1. WMoSe$_{2}$Te$_{2}$ [P$\bar{6}$m2, No. 187]: r2SCAN meta-GGA calculated electronic band gap 0.42 eV
2. Co3Ni2Ru [P-3m1]: DFT (PBE) total magnetic moment per atom 1.03 Bohr magnetons per atom
3. AlB$_{7}$As$_{8}$ [Imm2, No. 44]: PBE+D3(BJ) volume 18.6 Å3/atom
4. alpha-molybdenum digermanide: DFT (PBE) N(E) within ~0.4 eV of E$_{F}$ 0.142 states/eV per atom
5. Fe$_{6}$NbPb$_{4}$O$_{16}$ [C2, No. 5]: r2SCAN meta-GGA total magnetic moment per atom 0.00 Bohr magnetons per atom
6. Ge$_{2}$COS [Cc, No. 9]: MACE-MPA-0 (machine-learned potential) enthalpy of formation -0.21 eV per atom
7. ZrS2, sheet, on the lattice of ZrSe2: DFT (PBEsol) valence band maximum below the vacuum level 6.79 eV
8. CuAlSiSe$_{4}$ [I$\bar{4}$, No. 82], (001) plane strained biaxially by +1.5%: DFT (PBE) strain energy per atom 2.019 meV per atom, mean biaxial stress (tension positive) 0.881 GPa
9. GeSnSTe [P4/mmm, No. 123], 8 GPa: r2SCAN meta-GGA volume 23.4 Å3/atom
10. AgNbO3 [P4/mbm], -2% biaxial strain in the (001) plane: DFT-LDA calculated direct band gap 0.650 eV; vs measured: unstrained AgNbO3 (Pbcm): band gap = 2.8 eV (polycrystal, UV-vis absorption)
11. SnGe$_{3}$I$_{8}$ [P$\bar{6}$m2, No. 187]: DFT (PBE) calculated electronic band gap 1.23 eV
12. IrCo$_{2}$Si$_{6}$ [P$\bar{3}$m1, No. 164]: DFT (PBE) (remark: doubtful: it includes the strain energy of another functional's geometry) enthalpy of formation -0.44 eV per atom
13. B2 RuTi: WC N(E) within ~0.2 eV of E$_{F}$ 0.254 states/eV per atom, average Fermi velocity 7.331 10⁵ m/s
14. Cd$_{3}$PSb [Pmm2, No. 25]: PET-MAD-S 1.6 (machine-learned potential) VRH shear modulus G 16.44 GPa, VRH Young's modulus 44.04 GPa
15. c-boron nitride, uniaxial [110] strain of +1.2%: r2SCAN meta-GGA static ε$_{r}$ 7.0; vs measured: unstrained BN (F-43m): static permittivity = 7.1 (300 K, infrared reflectivity)
16. KAgO [I4/mmm]: PBE+D4 volume 22.4 Å3/atom; vs measured: volume = 22.40 Å³/atom (diffraction)